Simulation summary

With PBEsol, we obtain for cubic K1 Na1 Sn1 Sr1 in F$\bar{4}$3m (remark: doubtful) an average electron effective mass of 0.24 m_0.
With r2SCAN, we obtain for tetragonal Co2 Ir1 Ti1 in P4/mmm a crystal density of 12.13 g/cm^3, a mean distance to the closest neighbouring atom of 2.585 Å, an a-axis lattice constant of 3.656 Å, a lattice parameter c of 3.664 Å and an avg. NN distance at the Co site (12 neighbors) of 2.587 Å.
Calculations on tetragonal Ba1 N4 Sn2 Sr1 in I$\bar{4}$ (under uniaxial strain of +1% in the [110] direction) with r2SCAN yield a lattice parameter c of 7.834 Å, a crystal density of 6.040 g/cm^3, a mean distance to the closest neighbouring atom of 2.226 Å, a minimum first-shell distance around Ba of 2.722 Å, a d$_{max}$ from Ba to its first coordination shell of 2.723 Å and an average lateral strain of -0.482 %.
With HSEsol, we obtain for orthorhombic La1 Pt1 Y1 Zn1 in Amm2 an atomic volume of 24.0 Å^3/atom.
Calculations on triclinic F4 O4 P3 Sb1 in P1 with HSE06+D3(BJ) yield a calculated band gap of 4.62 eV.
Calculations on trigonal F3 Fr1 K2 in P$\bar{3}$m1 (under uniaxial strain of +1.2% in the [0001] direction) with HSE06 yield a lowest optical-branch frequency at the BZ center (negative for an imaginary mode) of 47.54 cm^-1.
With PBEsol, we obtain for arsenopyrite-type FeSbS a lowest optical-branch frequency at the BZ center (negative for an imaginary mode) of 106.0 cm^-1, an isotropic average of the lattice thermal conductivity tensor at 300 K of 18.32 W m⁻¹ K⁻¹ and a mean phonon thermal conductivity κ$_{ph}$ at 300 K, excluding phonon-isotope scattering of 18.59 W m⁻¹ K⁻¹.
With HISS, we obtain for cubic Ag3 Te4 V1 in P$\bar{4}$3m a lowest optical-branch frequency at the BZ center (negative for an imaginary mode) of 34.31 cm^-1.
When O3 Sr1 Zr1 (Pnma) is measured, the volume is 13.79 Å³/atom (diffraction). With vdW-DF3-opt1, we obtain for rhombohedral O3 Sr1 Zr1 in R$\bar{3}$ an atomic volume of 14.7 Å^3/atom.
Calculations on PdSn2 in Fm-3m with LDA yield a bulk modulus K of 101 GPa.
Calculations on monoclinic Ge3 Hf1 O8 in C2/m with PBEsol yield an atomic volume of 10.2 Å^3/atom.
Calculations on Si3As4 in Fd-3m with LAK yield a calculated band gap of 0.00 eV.
Calculations on monoclinic Pd10 Ta1 V1 in C2/m with r2SCAN yield an atomic volume of 14.9 Å^3/atom.
Calculations on trigonal Hg2 Mg3 S6 Zn1 in P3m1 with PBEsol yield a lowest optical-branch frequency at the BZ center (negative for an imaginary mode) of 21.58 cm^-1.
Calculations on tetragonal Al3 Pt4 Ti1 in P4/mmm with PET-OMat-S (machine-learned potential) yield an atomic volume of 15.1 Å^3/atom.
Calculations on tetragonal Au4 Ge2 Zn1 in P4/mmm (lattice parameters set to Rh$_4$ZnGe$_2$ values) with r2SCAN+SOC yield a density of electronic states g(E) within roughly 0.2 eV on either side of the Fermi level of 0.261 states/eV per atom.